DFT results

InGa2AlO6 (space group R3) (R3-ordered, unlike-pair fraction 46%) was studied in MACE-MPA-0 (machine-learned potential), where its average volume per atom equals 10.5 A^3/atom.
MgCaCl2Br2 (space group Cm) was studied in PBE+D3(BJ), where its average volume per atom equals 27.0 A^3/atom.
Measurements on unstrained ScAlO3 (Pnma) find a volume of 9.30 Å³/atom (293 K, diffraction). Within rigid-ion Morse (force field), ScAlO3 (space group R3c) (+1.5% biaxial strain in the (0001) plane) is found to have an average volume per atom of 10.2 A^3/atom.
Within PBEsol, Ta2MoN3 (space group P-6) is found to have an average volume per atom of 11.0 A^3/atom.
TaNbS5 (space group Imma) was studied in PET-OMat-S (machine-learned potential), where its average volume per atom equals 25.1 A^3/atom.
Within PBE, Pb2AlNbO6 (space group P4/mmm) is found to have an average volume per atom of 12.5 A^3/atom.
In experiments on unstrained KTaO3 (Pm-3m), the volume is 12.69 Å³/atom (298 K, diffraction). cubic KTO (under uniaxial strain of -4.5% in the [111] direction) was studied in r²SCAN, where its average volume per atom equals 12.5 A^3/atom.
Sc2BGe2 (space group I4/mmm) was studied in PBE, where its average volume per atom equals 19.1 A^3/atom.